Calculated properties

zirconium disulfide, N-for-S substitution in a sheet, 1 in 24 by r²SCAN+rVV10 => calculated largest spacing between adjacent energy levels near the Fermi level 1.573 eV, calculated energy gap between occupied and unoccupied states 0.000 eV
scheelite hafnium germanate, As-for-O substitution, 1 in 16 by HSE06 => calculated largest spacing between adjacent energy levels near the Fermi level 1.705 eV, calculated energy gap between occupied and unoccupied states 1.076 eV, net spin magnetic moment per cell 1 Bohr magnetons, highest spin moment of any atom 0.196 Bohr magnetons
cubic spinel cadmium indate, Ga-for-In substitution, 25% Ga by PBEsol => calculated largest spacing between adjacent energy levels near the Fermi level 1.024 eV, calculated energy gap between occupied and unoccupied states 1.024 eV
In2 S1 Te1 in Pmn21, #31 by PBEsol => calculated largest spacing between adjacent energy levels near the Fermi level 0.532 eV, calculated energy gap between occupied and unoccupied states 0.532 eV
NbS3-I in P-1 by vdW-DF2 => calculated largest spacing between adjacent energy levels near the Fermi level 0.389 eV, calculated energy gap between occupied and unoccupied states 0.389 eV; vs observed: band gap 1.0 eV (photoconduction edge)
O8 Pt1 S2 in C2/m, #12 by HSE06+D3(BJ) => calculated largest spacing between adjacent energy levels near the Fermi level 3.633 eV, calculated energy gap between occupied and unoccupied states 3.633 eV
F6 Hf1 V1 in Fm-3m, #225 by PBEsol+U => calculated largest spacing between adjacent energy levels near the Fermi level 3.358 eV, calculated energy gap between occupied and unoccupied states 3.358 eV
alpha-cristobalite SiO2 in P41212, Fe substituting for Si, 6.25% Fe by DSH (remark: doubtful) => calculated largest spacing between adjacent energy levels near the Fermi level 5.471 eV; vs observed: undoped SiO2 (amorphous): band gap 8.9 eV (approximate)
As4 Ca3 Cu2 Mg2 in P-3m1, #164, Sc-for-Ca substitution (9-fold site), 1 in 9 by DD-r²SCANH (remark: doubtful) => calculated largest spacing between adjacent energy levels near the Fermi level 0.457 eV, net spin magnetic moment per cell 0.500 Bohr magnetons, highest spin moment of any atom 0.192 Bohr magnetons
WMo3S4Se4 in Pmm2, Bi substituting for Se (next to 3 Mo), 1 in 8 by rVV10 => calculated largest spacing between adjacent energy levels near the Fermi level 0.618 eV, calculated energy gap between occupied and unoccupied states 0.000 eV
In5Ga3Se5S3 in P3m1 by DD-r²SCANH => calculated largest spacing between adjacent energy levels near the Fermi level 1.710 eV, calculated energy gap between occupied and unoccupied states 1.710 eV
Cs1 H2 I1 in Pmmn, #59, Cl-for-I substitution, 1 in 8 by r2SCAN => calculated largest spacing between adjacent energy levels near the Fermi level 4.954 eV, calculated energy gap between occupied and unoccupied states 4.954 eV
Cu1 Gd2 O14 S2 Te2 in P-1, #2 by DD-RSH-CAM (remark: doubtful) => calculated largest spacing between adjacent energy levels near the Fermi level 6.931 eV
orthorhombic CaGe2O5, Cd-for-Ca substitution, 1 in 4 by LDA => calculated largest spacing between adjacent energy levels near the Fermi level 2.774 eV, calculated energy gap between occupied and unoccupied states 2.774 eV
Al1 O6 Sc3 in C2/m, #12 by HISS => calculated largest spacing between adjacent energy levels near the Fermi level 5.799 eV, calculated energy gap between occupied and unoccupied states 5.799 eV
Al1 Ga1 N4 Sc2 in I-4, #82, neutral vacant Al site, 32-atom cell by HSE06 => calculated largest spacing between adjacent energy levels near the Fermi level 2.532 eV, calculated energy gap between occupied and unoccupied states 0.000 eV
Ba1 Cl1 O3 V1 in Pnma, #62 by DSH => calculated largest spacing between adjacent energy levels near the Fermi level 5.368 eV, calculated energy gap between occupied and unoccupied states 5.368 eV
Mg3 Mn1 O4 in Cmmm, #65 by HISS => calculated largest spacing between adjacent energy levels near the Fermi level 5.132 eV, calculated energy gap between occupied and unoccupied states 5.132 eV, highest spin moment of any atom 4.430 Bohr magnetons
RbCrO3Cl in P21/c by DD-PBE0 => calculated largest spacing between adjacent energy levels near the Fermi level 5.947 eV, calculated energy gap between occupied and unoccupied states 5.947 eV
Ga2 Se1 Te1 in P-1, #2, Cd-for-Ga substitution (site 3 of 4), 1 in 16 by B3LYP (remark: doubtful) => calculated largest spacing between adjacent energy levels near the Fermi level 0.351 eV, calculated energy gap between occupied and unoccupied states 0.000 eV, net spin magnetic moment per cell 0.500 Bohr magnetons, highest spin moment of any atom 0.061 Bohr magnetons; vs observed: GaTe0.5Se0.5 (alloy, monoclinic, C2/m): band gap 1.8 eV (nanostructure, photoluminescence)
Hg3 Mg1 Te6 Zn2 in P3m1, #156, neutral antisite Te on the Hg sublattice (site 3 of 3), 36-atom cell by HSE06 => calculated largest spacing between adjacent energy levels near the Fermi level 0.897 eV, calculated energy gap between occupied and unoccupied states 0.897 eV
Bi1 Br6 Cs1 Li2 in R-3, #148, Ni-for-Li substitution, 1 in 6 by HSE06 (remark: doubtful) => calculated largest spacing between adjacent energy levels near the Fermi level 1.415 eV
In1 N4 Sc2 Y1 in Cmmm, #65, Cd-for-In substitution, 1 in 6 by r2SCAN => calculated largest spacing between adjacent energy levels near the Fermi level 0.649 eV, calculated energy gap between occupied and unoccupied states 0.000 eV
tetragonal zirconium oxysulfide in P4/nmm, #129, neutral vacant O site, 24-atom cell by PBEsol => calculated largest spacing between adjacent energy levels near the Fermi level 1.066 eV, calculated energy gap between occupied and unoccupied states 1.066 eV